First-principles data

Cs3B4C32 [P2/m] / DFT (r2SCAN) / atomic volume: 16 Å3/atom
PdAl2 [Fm-3m] / DFT (r2SCAN) / atomic volume: 17 Å3/atom
NdRuO3 perovskite / DFT (r2SCAN) / atomic volume: 12 Å3/atom
RbZr2N3 [P6_3/mmc, no. 194], nonmagnetic calculation / DFT (r2SCAN) / atomic volume: 15 Å3/atom
MgBe4TeSe4 [P21] / r²SCAN+rVV10 / atomic volume: 20 Å3/atom
Ca4PbO5 [I4, no. 79] / hybrid DFT (HSE06) / atomic volume: 15 Å3/atom
NiSe2O7 [C2/c] / r²SCAN+U+rVV10 / atomic volume: 14 Å3/atom
Ga(NH2)F2 [Cc, no. 9] / vdW-DF3-opt2 / atomic volume: 9 Å3/atom
PbSe [Cmcm, no. 63] / vdW-DF-cx / atomic volume: 28 Å3/atom; vs measured: PbSe (Fm-3m): volume 28.71 Å³/atom (diffraction)
Sr5CdP2F [I4/mcm, no. 140] / DFT (r2SCAN) / atomic volume: 30 Å3/atom
CaMo4Ru45Os6 [P-6m2] / DFT (r2SCAN) / atomic volume: 14 Å3/atom
CdI2-type ZrTe2 / r²SCAN+rVV10 / atomic volume: 31 Å3/atom